DFT results

[r2SCAN+rVV10] zinc blende aluminium nitride: cohesive energy per atom = 5.92 eV atom⁻¹; vs lab value: AlN (P63mc): cohesive energy = 5.85 eV per atom (with the zero-point energy taken out)
[r2SCAN meta-GGA] rhenium monosilicide (ReSi) [P2₁3]: cohesive energy per atom = 6.40 eV atom⁻¹
[r2SCAN meta-GGA] Nb₃CuO₈ [P2₁/c]: cohesive energy per atom = 6.40 eV atom⁻¹
[r2SCAN meta-GGA] caesium nitrate-II: cohesive energy per atom = 3.85 eV atom⁻¹
[r2SCAN meta-GGA] NaCeP2Se6 [P21/c]: cohesive energy per atom = 3.63 eV atom⁻¹
[r2SCAN meta-GGA] inverse spinel magnesium thioindate [Imma]: cohesive energy per atom = 3.66 eV atom⁻¹
[RPA] Mg₂Ca [P6₃/mmc], on the r2SCAN structure: cohesive energy per atom = 1.54 eV atom⁻¹
[diffusion Monte Carlo] potassium wolframate (K₂WO₄) [C2/m], on the r2SCAN structure: cohesive energy per atom = 5.25 eV atom⁻¹
[r2SCAN+rVV10] NiSO₄·H₂O [C2/c]: cohesive energy per atom = 4.36 eV atom⁻¹
[RPA] Co2Si [Pnma], on the r2SCAN structure: cohesive energy per atom = 4.59 eV atom⁻¹
[r2SCAN meta-GGA] Al₄BaSe₇ [Pc]: cohesive energy per atom = 4.14 eV atom⁻¹
[r2SCAN meta-GGA] PbCrO4 [P21/c]: cohesive energy per atom = 4.71 eV atom⁻¹; vs lab value: cohesive energy = 2519.2 kJ/mol, or 4.3516 eV per atom (298.15 K, atomisation enthalpy at 298 K)